{"formula": "VHfN2", "sg": "P-6m2", "xc": "SevenNet-l3i5 (machine-learned potential)", "remark": "without LO-TO splitting", "top optical phonon [cm-1]": 802}
{"formula": "2H-GaCuO2", "sg": "P6_3/mmc", "xc": "GGA-PBEsol", "remark": "without LO-TO splitting", "top optical phonon [cm-1]": 749, "lab value": "GaCuO2 (rhombohedral delafossite, R-3m): highest zone-centre phonon = 729 cm⁻¹ (Raman spectroscopy)"}